Computed values

| Crystal | Space group | Case | Functional | Remark | Result | observed |
|---|---|---|---|---|---|---|
| Ti2Sn3S6Se4 | C2/m | sheet, 2 layers | HSE06+D3(BJ) | - | computed bandgap 0.00 eV | - |
| cubic TiPtCu₄ | F-43m, no. 216 | - | HSE | - | D(E) averaged from about 0.4 eV below to about 0.4 eV above EF 0.326 states/eV per atom; G_Hill 60.73 GPa; Hill-averaged Young's modulus 163.1 GPa; C11 271.0 GPa; C12 123.5 GPa; C44 53.34 GPa | - |
| trigonal InSnCrF₆ | P3, no. 143 | isolated sheet, 1 layer | HSE | - | computed bandgap 4.25 eV | - |
| tetragonal Cd₄O₂TeSe | I-4, no. 82 | - | revTPSS | doubtful: it includes the strain energy of another functional's geometry | heat of formation -0.64 eV per atom | - |
| cubic Cr₄SnSe₈ | F-43m, no. 216 | neutral Sn on the Cr site (SnCr), 26-atom cell | PBEsol+DMFT | - | largest paramagnetic-state d-shell local moment at long times 3.143 μ_B; largest unscreened (instantaneous) d-shell local moment 3.381 μ_B | - |
| WMoCrC3 | P-6 | - | r²SCAN+rVV10 | - | D(E) averaged from about 0.4 eV below to about 0.4 eV above EF 0.244 states/eV per atom | - |
| Ba2CaWO6 | Fm-3m | (110) surface, 8.9 Å film | HISS+SOC | - | computed bandgap 4.37 eV | bulk Ba2CaWO6 (I4/m): band gap 3.6 eV (powder, diffuse reflectance) |
| tetragonal Ag₉Cu | P4/m, no. 83 | (1 1 0)-oriented surface, 4.5 Å film | r²SCAN | - | E_surf 1.11 J/m² | - |
| Cr | Pm-3n | Pd substituting for Cr (12-fold site), 1 in 32 | HSE12s | doubtful: the cell isn't fully relaxed | D(E) averaged from about 0.4 eV below to about 0.4 eV above EF 0.429 states/eV per atom | - |
| InGa3AlSb5 | Cm | (010) surface, 8.8 Å film | GAM | doubtful: it includes the strain energy of another functional's geometry | E_surf 0.37 J/m² | - |
| orthorhombic Fe₂CoPt₃ | Cmmm, no. 65 | - | EAM (force field) | without LO-TO splitting | highest Γ-point phonon frequency 238 cm⁻¹ | - |
| monoclinic Na₂HgF₄ | C2/m, no. 12 | (0 0 1)-oriented surface, 5.1 Å film | r²SCAN | - | ionization potential (IP) 6.92 eV | - |